compound & symmetry & system & method & volume per atom [Å³ per atom] & expt. \\
\hline
BaWO4 & P4/nbm & - & DFT (PBEsol) & 16.4 & - \\
defect chalcopyrite HgAl$_{2}$Te$_{4}$ & - & - & rev-vdW-DF2 & 32.5 & - \\
BaMgAu & Pnma & - & DFT (PBE) & 29.9 & - \\
Na2CdGeSe4 & I-4 & - & HSEsol & 28.0 & - \\
YCdO2Cl & P2/m & - & r2SCAN+U & 16.9 & - \\
NiPdS$_{2}$ & Pm & - & DFT (PBE) & 16.2 & - \\
NaBaVS$_{4}$ & I$\bar{4}$ & - & DFT (PBE) & 27.5 & - \\
LaOs$_{4}$B$_{4}$ & P4$_{2}$/n & - & DFT (PBE) & 13.1 & - \\
LaZn$_{2}$Al & Cmcm & - & DFT (PBE) & 21.9 & - \\
hexagonal LaCl$_{3}$ & - & - & r2SCAN0 & 26.9 & - \\
Li$_{2}$MoO$_{4}$ & Fddd & spin-unpolarized & r2SCAN meta-GGA & 15.4 & Li2MoO4 (R-3): volume = 13.49 Å³/atom (150 K, diffraction) \\
Th$_{2}$Al & I4/mcm & - & r2SCAN meta-GGA & 28.2 & - \\
CuAlI$_{4}$ & I$\bar{4}$ & - & r2SCAN+rVV10 & 35.3 & - \\
PbAu$_{2}$O$_{4}$ & I4$_{1}$/a & - & r2SCAN+rVV10 & 14.1 & - \\
LiCo$_{3}$Ge$_{2}$O$_{8}$ & C2/c & - & r2SCAN+U & 10.0 & - \\
Sc$_{6}$OsTe$_{2}$ & P$\bar{6}$2m & - & r2SCAN meta-GGA & 22.2 & volume = 21.63 Å³/atom (diffraction) \\
LaCoC$_{2}$ & Cc & - & r2SCAN meta-GGA & 13.5 & - \\
LiIr & P$\bar{6}$m2 & - & r2SCAN meta-GGA & 13.2 & volume = 13.36 Å³/atom (diffraction) \\
RuVO$_{4}$ & Cm & - & r2SCAN meta-GGA & 10.2 & - \\
NaIn4Br5 & Amm2 & - & r2SCAN+rVV10 & 29.8 & - \\
U$_{2}$WC$_{3}$ & P6$_{3}$/mmc & - & r2SCAN meta-GGA & 13.0 & - \\
Ba$_{3}$(BO$_{3}$)P & P6$_{3}$/mmc & - & r2SCAN+rVV10 & 22.0 & volume = 22.13 Å³/atom (diffraction) \\
BeSiN$_{2}$ & Pca2$_{1}$ & - & r2SCAN meta-GGA & 8.3 & BeSiN2 (Pna21): volume = 8.36 Å³/atom (diffraction) \\
ZrZnAl$_{2}$ & I4/mmm & - & r2SCAN meta-GGA & 16.7 & - \\
Tl$_{2}$TeBr$_{6}$ & I4/m & - & r2SCAN+rVV10 & 32.4 & Tl2TeBr6 (P4/mnc): volume = 33.10 Å³/atom (diffraction) \\
Cs$_{2}$CaTa$_{2}$O$_{7}$ & I4/mmm & - & r2SCAN+rVV10 & 15.7 & - \\
NaLaSb$_{2}$ & P$\bar{6}$2m & - & r2SCAN+rVV10 & 33.9 & - \\
Cs2Cd5S6 & Pm & - & r2SCAN meta-GGA & 28.9 & - \\
La5Ni2Al3 & Cmcm & - & r2SCAN meta-GGA & 25.7 & - \\
CsCu2I3 & Cmcm & - & r2SCAN meta-GGA & 35.7 & volume = 34.94 Å³/atom (diffraction) \\
Sr$_{2}$SiSe$_{4}$ & Pnma & - & HSEsol & 31.1 & - \\
Fe$_{2}$Co & I4/mmm & - & r2SCAN meta-GGA & 11.5 & - \\